crystal & symmetry & case & functional & remark & volume [Å³ per atom] & experiment \\
\hline
PbCdSn$_{2}$Te$_{4}$ & C2/m & - & DFT (LDA) & - & 29.9 & - \\
Pb$_{2}$Sn$_{2}$Se$_{2}$TeS & Cm & uniaxially strained by -1.6% along [010] & DFT-r2SCAN & doubtful: the cells may differ in a second way, such as a distortion that only some of them made, so their differences needn't come from the stated change & 29.1 & - \\
Ru$_{2}$CoAl$_{4}$ & R$\bar{3}$m & uniaxially strained by +1% along [11$\bar{2}$0] & SOGGA & - & 14.0 & - \\
AlBN$_{2}$ & Pmn2$_{1}$ & (100)-plane biaxial strain: +2% & PET-OMAD-S (machine-learned potential) & - & 8.3 & - \\
Fe$_{2}$SiGe & P4/mmm & - & DFT (LDA) & - & 10.6 & - \\
CuMn$_{2}$InTe$_{4}$ & I$\bar{4}$2m & - & MACE-MPA-0+D3(BJ) (machine-learned potential) & - & 30.4 & - \\
InAlTe$_{2}$ & I4/mcm & - & DFT-r2SCAN & - & 31.3 & - \\
Ca3SiO & Imma & - & DFT-PBEsol & - & 20.3 & Ca3SiO (Pnma): volume = 20.98 Å³/atom (diffraction) \\